{"compound": "CdGaSbS", "space_group": "#160", "system": "-0.8% equibiaxial strain in (11-20)", "method": "GGA-PBEsol", "atomic volume [Å3/atom]": 26}
{"compound": "Tl2SnPbTe3", "space_group": "#8", "method": "r²SCAN", "atomic volume [Å3/atom]": 36}
{"compound": "Pb3HgSnTe5", "space_group": "#160", "method": "GGA-PBEsol", "atomic volume [Å3/atom]": 32}
{"compound": "Ti2V2Pt", "space_group": "I4/mmm", "method": "HSE", "atomic volume [Å3/atom]": 15}
{"compound": "ordered Sc0.75Ga0.25N", "space_group": "#139", "system": "under 2.5 GPa", "method": "PET-OMat-S+D3(BJ) (machine-learned potential)", "atomic volume [Å3/atom]": 11}
{"compound": "4H-SiC", "space_group": "P63mc", "system": "at 7.5 GPa", "method": "LDA", "atomic volume [Å3/atom]": 10, "experimental value": "SiC (R3m) at ambient pressure: volume 10.35 Å³/atom (diffraction)"}
{"compound": "TaVC2", "space_group": "#123", "method": "LDA", "atomic volume [Å3/atom]": 10}
{"compound": "In4Al2NAs5", "space_group": "#6", "method": "rev-vdW-DF2", "atomic volume [Å3/atom]": 25}
{"compound": "ScPt2Cu", "space_group": "#139", "method": "SevenNet-0 (machine-learned potential)", "atomic volume [Å3/atom]": 15}
{"compound": "TaNiGe", "space_group": "#189", "method": "PET-OMat-S (machine-learned potential)", "atomic volume [Å3/atom]": 14}
{"compound": "LaCu2HgSi", "space_group": "#107", "method": "PET-OMat-S (machine-learned potential)", "atomic volume [Å3/atom]": 19}
{"compound": "ZrNbAl4", "space_group": "F-43m", "system": "+1% biaxial strain in the (001) plane", "method": "r²SCAN", "atomic volume [Å3/atom]": 17}
{"compound": "Ag2Ga2SSe3", "space_group": "#5", "method": "HSE", "atomic volume [Å3/atom]": 24}
{"compound": "Ca2HfZrSbP3", "space_group": "#6", "system": "+1% equibiaxial strain in (001)", "method": "HSE03+SOC", "atomic volume [Å3/atom]": 23}
{"compound": "MnGa", "space_group": "#198", "system": "under 5 GPa", "method": "SOGGA", "atomic volume [Å3/atom]": 12}
{"compound": "MgScAlHfN4", "space_group": "#10", "method": "HSE", "atomic volume [Å3/atom]": 10}
{"compound": "CuGaSn", "space_group": "#216", "method": "r²SCAN", "atomic volume [Å3/atom]": 19}
{"compound": "LaBiFe2O6", "space_group": "#155", "method": "r²SCAN", "atomic volume [Å3/atom]": 12}
{"compound": "ordered SnSe0.25Te0.75", "space_group": "#123", "method": "GGA-PBEsol", "atomic volume [Å3/atom]": 30}
{"compound": "PtAu", "space_group": "#194", "method": "GGA-PBEsol", "atomic volume [Å3/atom]": 16}
{"compound": "AgAlS2 (silver aluminum sulfide)", "space_group": "#166", "method": "r2SCAN+D3(BJ)-ATM", "atomic volume [Å3/atom]": 19, "experimental value": "AgAlS2 (P3m1): volume 18.14 Å³/atom (diffraction)"}
{"compound": "PtAu2Zn3", "space_group": "#123", "method": "SG4", "atomic volume [Å3/atom]": 15}
{"compound": "Rb4H4TeSSe2", "space_group": "#8", "method": "optPBE-vdW", "atomic volume [Å3/atom]": 30}
{"compound": "wurtzite aluminum nitride", "system": "-3.6% equibiaxial strain in (10-10)", "method": "PBEsol+D3(BJ)", "atomic volume [Å3/atom]": 10, "experimental value": "unstrained AlN (P63mc): volume 10.43 Å³/atom (diffraction)"}